At the DFT-PBEsol level, Cd3MgSe2Te2 (P3m1) shows a formation energy of -0.57 eV/atom.

Measurements on unstrained Mg3Sb2 (P-3m1) find a volume of 26.18 Å³/atom (diffraction). At the DFT (LDA) level, Mg3Sb2 (P-3m1, trigonal) (uniaxially strained by +0.5% along [0001]) shows a volume of 25.4 Å³/atom.

According to DFT-r2SCAN, MgInGa4S8 (F-43m, cubic) (uniaxially strained by -1% along [111]) has a lowest optical phonon at the zone centre (negative if imaginary) of 69.34 cm⁻¹.

At the DFT-PBEsol level, ordered Sr0.5Ca0.5W0.5Mo0.5O4 (I-4, tetragonal) shows a bulk modulus of 76 GPa.

At the DFT-PBEsol level, Y2Si3Ge (C2221) shows a bulk modulus of 88 GPa.

At the vdW-DF-cx level, TaRhIrAl (Pmmm, orthorhombic) shows a density of states within about 0.2 eV of the Fermi level of 0.742 states/eV per atom and a mean Fermi velocity of 3.886 10⁵ m/s.

According to r2SCAN+rVV10, NiWTe (P3m1, trigonal) has a formation energy of 0.69 eV/atom.

According to DFT-r2SCAN, Ti2V3CN4 (P-6m2) has a transverse speed of sound in a polycrystal of 5.520 km/s and an elastic Debye temperature of 873.1 K.

According to DFT-r2SCAN, ScIn2SbTe6 (Pm) (remark: doubtful: it includes the strain energy of another functional's geometry) has a formation energy of -0.60 eV/atom.

According to r2SCAN+D3(BJ)-ATM, CaCdZn2Te4 (R3m, rhombohedral) has a calculated smallest direct gap of 1.307 eV.

At the r2SCAN+D3(BJ) level, Zn2SeCl2 (P-3m1, trigonal) (remark: without LO-TO splitting) shows a highest zone-center phonon frequency of 266 cm-1.

At the DFT-r2SCAN level, CuGaC4PN3 (R3m) shows a static dielectric constant of 3.5.

At the DFT-HSE06 level, ordered Cd0.5Zn0.5O (P63/mmc, hexagonal) shows a calculated band gap of 1.85 eV.

At the DFT-r2SCAN level, Cd2Hg4Te3SSe2 (P1, triclinic) shows a mean distance from Te to its 4 nearest neighbours of 2.832 Å.

At the mTASK level, ordered Mg0.5Zn0.5Se (P3m1, trigonal) shows a hole mass (harmonic mean over directions) of 0.499 m_e.

According to rVV10, Rh3P3I5Br (P31m, trigonal) (remark: without LO-TO splitting) has a highest zone-center phonon frequency of 407 cm-1.

Experiment gives CaMg2Bi2 (P-3m1) at ambient pressure a thermal conductivity of 2.91 W/(m K) (polycrystal, 295 K, less the electrons' part, measured total less Wiedemann-Franz electronic part). According to PET-OMAD-S+D3(BJ) (machine-learned potential), CaMg2Bi2 (P-3m1, trigonal) (at a pressure of 2 GPa) has a mean lattice thermal conductivity at 300 K of 5.994 W/(m K), a lattice thermal conductivity across the c axis at 300 K of 5.683 W/(m K), a lattice thermal conductivity along the c axis at 300 K of 6.615 W/(m K) and a mean lattice thermal conductivity at 300 K with a single isotope of each element of 6.017 W/(m K).

According to DFT-r2SCAN, Ti2CO (P4/mmm, tetragonal) has a density of states within about 0.2 eV of the Fermi level of 0.442 states/eV per atom and a mean Fermi velocity of 5.730 10⁵ m/s.

At the DFT-PBEsol level, Ge7Si9 (P3m1) shows a formation energy of 0.02 eV/atom.

According to DFT-HSE06, ordered Ba0.5Ca0.5As (P-6m2, hexagonal) (uniaxially strained by -2% along [1-100]) (remark: without LO-TO splitting) has a highest zone-center phonon frequency of 230 cm-1.

According to DFT-r2SCAN, La3Zn (P4/mmm, tetragonal) has a density of states within about 0.2 eV of the Fermi level of 1.190 states/eV per atom, a mean Fermi velocity of 3.544 10⁵ m/s, a Drude plasma energy (mean over directions) of 4.239 eV, a Drude plasma energy (in the basal plane) of 4.420 eV, a Drude plasma energy (along c) of 3.851 eV and a resistivity times mean free path, ρλ (mean over directions) of 12.16 10⁻¹⁶ Ω m².

According to DFT-PBEsol, CsBC (P-6m2, hexagonal) (remark: without LO-TO splitting) has a highest zone-center phonon frequency of 747 cm-1.

At the GFN1-xTB (tight binding) level, ZrS3 (P21/m) (-1.5% uniaxial strain along [010]) (remark: doubtful: it relaxed to a cell whose proportions differ from the given one's by over 8%) shows an energy relative to the unstrained cell of 1.194 meV/atom and a uniaxial stress, positive in tension of -1.342 GPa.

At the DFT-r2SCAN level, NbAu2 (I4/mmm) shows a lowest optical phonon at the zone centre (negative if imaginary) of 76.48 cm⁻¹.